DFT results

Calculations on a (100)-oriented surface of barium metaniobate (BaNb2O6) in Pbam, No. 55 (12.1 Å thin film) with HSE06 yield a calculated band gap of 3.73 eV. When bulk BaNb2O6 (C2221) is measured, the band gap is 3.84 eV (powder, diffuse reflectance). With HISS, we obtain for the (001) surface of KInGe2O6 in C2/c (8.2 Å film) a calculated band gap of 3.14 eV.